With DFT-HSE06, we obtain for Sc₅PdGe₄ in No. 123 (remark: doubtful: it includes the strain energy of another functional's geometry) a formation enthalpy of -0.71 eV atom⁻¹.
With DFT-PBEsol, we obtain for Y2HfO5 in Cmcm (+1.2% biaxial strain in the (001) plane) an electron band mass of 0.52 m_0.
Calculations on Rh in Fm-3m (+1% uniaxial strain along [110]) with GFN1-xTB (tight binding) yield a strain energy of 1.191 meV atom⁻¹ and a σ_uniaxial (tensile > 0) of 2.008 GPa.
Calculations on NbMoWReSe₈ in No. 25 (+0.75% biaxial strain in the (010) plane) with r²SCAN+D3(BJ) yield a computed VBM–CBM gap of 0.00 eV.
With mBEEF, we obtain for Co₅Pb in No. 65 (no spin) a computed VBM–CBM gap of 0.00 eV.
Calculations on ordered LaRhSi₀.₅Ge₀.₅N in No. 74 (at 7.5 GPa) with MACE-MPA-0 (machine-learned potential) yield a V/N of 16.0 Å^3/atom.
With TASK, we obtain for Fe₃Al₂Si in No. 164 (+2% biaxial strain in the (0001) plane) (remark: doubtful: the run may have ended in a false, metastable or unconverged electronic or spin state) an electronic density of states near the Fermi level (within about 0.2 eV) of 1.088 states/eV per atom, a near-E_F spin polarization of -66.79 % and a largest on-site spin moment of 2.036 μB.
Calculations on C₄₈H₂₀I₄ in No. 2 with DFT (LDA) (remark: doubtful) yield an electron band mass of 3.03 m_0.
With DFT-r2SCAN, we obtain for RbZnInCl6 in P312 an electron band mass of 0.74 m_0.
With PET-MAD-S 1.6 (machine-learned potential), we obtain for Rb2Cu2STe in Amm2 (+1.5% uniaxial strain along [010]) a V/N of 34.6 Å^3/atom.
Calculations on GdPdAl in No. 62 with DFT-PBEsol yield a V/N of 19.6 Å^3/atom.
Calculations on C₃Si in No. 51 (+4.5% biaxial strain in the (001) plane, other dimensions held) with DFT-HSE06 yield a mean nearest-neighbour (NN) spacing of 1.742 Å, a minimum first-shell coordination distance d_min of C of 1.701 Å and a distance from C to its farthest first-shell neighbor of 1.860 Å.
Calculations on ZnCN₂ in No. 122 with PET-OMAD-S (machine-learned potential) yield a V/N of 13.0 Å^3/atom. In the lab, it shows a volume of 13.16 Å³/atom (293 K, diffraction).
Calculations on AgAlGeS₄ in No. 5 with DFT-r2SCAN yield a V/N of 22.6 Å^3/atom.
Calculations on La₃Cu₃Sb₄ in No. 220 (+1.5% biaxial strain in the (110) plane, other dimensions held) with DFT-HSE06 yield a computed minimum vertical band gap of 0.526 eV and a median of the optical transition energies of 2.575 eV.
Calculations on NaSeO₂F in No. 11 with SevenNet-0 (machine-learned potential) (remark: without LO-TO splitting) yield a highest Γ-point phonon frequency of 847 1/cm.
Calculations on Ti₃Ir₂NiIn₂Si in No. 38 with SevenNet-l3i5 (machine-learned potential) yield a K_0 of 126 GPa.
With DFT-HSE06, we obtain for ZnP₂ in No. 33 (at 10 GPa) a distance from P to its farthest first-shell neighbor of 2.320 Å and a volume change of -10.07 %.
With DFT-PBEsol, we obtain for Ba2BiBr in R-3m a computed minimum vertical band gap of 0.807 eV.
Calculations on Fe₅Co₂Pt in No. 160 with DFT-r2SCAN yield an electronic density of states near the Fermi level (within about 0.2 eV) of 0.559 states/eV per atom, a near-E_F spin polarization of -51.05 % and a largest on-site spin moment of 3.085 μB.
With MACE-MPA-0 (machine-learned potential), we obtain for CaF2 in Fm-3m (-1.5% biaxial strain in the (110) plane) a strain energy of 2.428 meV atom⁻¹ and an average in-plane normal stress (+ tensile, − compressive) of -1.893 GPa.
Calculations on Sr₃NiN₂O in No. 123 with DFT (LDA) (remark: not the ground state) yield a net magnetic moment μ of 0.22 μ_B/atom.
Calculations on NiPdZn₁₀ in No. 44 with PET-OMat-S (machine-learned potential) yield a V/N of 14.1 Å^3/atom.
With BLYP, we obtain for Ba2RuCoO6 in Fm-3m (remark: doubtful: it includes the strain energy of another functional's geometry) a formation enthalpy of -1.76 eV atom⁻¹.
Calculations on MnTl₁₂ in No. 204 with DFT-r2SCAN yield a R at 589 nm of 78.63 %, an index of refraction at 589 nm of 1.724, an optical extinction coefficient at a wavelength of 589 nm of 4.986, an index of refraction at 193 nm of 0.590 and an optical extinction coefficient at a wavelength of 193 nm of 1.639.
Calculations on BaScRhO₆ in No. 149 with DFT (LDA) yield a net magnetic moment μ of 0.00 μ_B/atom.
With MACE-MPA-0 (machine-learned potential), we obtain for KMgBiI6 in P312 a formation enthalpy of -1.06 eV atom⁻¹.
Calculations on CdNbPt₂ in No. 123 (on the lattice of MgNbPt2) with DFT (LDA) yield an electronic density of states near the Fermi level (within about 0.2 eV) of 0.455 states/eV per atom.
With MACE-MPA-0 (machine-learned potential), we obtain for W₅Mn₃ in No. 139 a G_H of 88.53 GPa, a polycrystalline Young's modulus (Hill) of 235.9 GPa, an elastic constant C11 of 363.7 GPa, an elastic constant C12 of 145.0 GPa, an elastic constant C13 of 190.5 GPa and an elastic constant C33 of 329.9 GPa.
Calculations on ordered Ba₂CaSn₀.₅Ge₀.₅Te₄ in No. 12 (+3% shear strain between [001] and [010]) with DFT (LDA) (remark: doubtful) yield an electron band mass of 0.26 m_0.
With MACE-MPA-0 (machine-learned potential), we obtain for CuMnPO₅ in No. 2 (remark: without LO-TO splitting) a highest Γ-point phonon frequency of 968 1/cm.
Calculations on SrCrF₆ in No. 166 with DFT-HSE06 yield a net magnetic moment μ of 0.25 μ_B/atom.